DFT results

compound, space group, system, observed, functional, result
Mg3ZnO4, Pmmm, -, -, rigid-ion Morse (force field), volume per atom 9.4 Å³/atom
TiPS₃, No. 148, +2% biaxial strain in the (0001) plane, -, PBE+D3(BJ), DOS within ~0.2 eV of EF 0.467 states/eV per atom; near-EF spin polarization 4.12 %; largest atomic spin magnetic moment 0.486 μ_B; strain energy 6.242 meV per atom; avg. in-plane stress (+ = tension) 2.820 GPa
TiVO₄, No. 65, +3% uniaxial strain along [001], -, GGA-PBE, first-shell Ti bond distance (max.) 2.002 Å; mean lateral strain ε_lat -1.104 %
aluminum monophosphide, No. 216, on the lattice of AlAs, "unstrained AlP (zincblende, F-43m): static permittivity 9.8", GGA-PBE, static εr 11.5
MgCdCu₂O₄, No. 99, -, -, SCAN, DOS within ~0.2 eV of EF 0.226 states/eV per atom
RuCuAl₄, No. 65, -1.5% biaxial strain in the (100) plane, -, optB88-vdW, volume per atom 14.2 Å³/atom
FePt₂Ni, No. 47, -1.2% uniaxial strain along [001], -, GGA-PBEsol, magnetization M 1.01 μ_B/atom
FeSi-type ruthenium monosilicide, No. 198, -, band gap 0.26 eV (electrical transport), SCAN, calculated electronic band gap 0.33 eV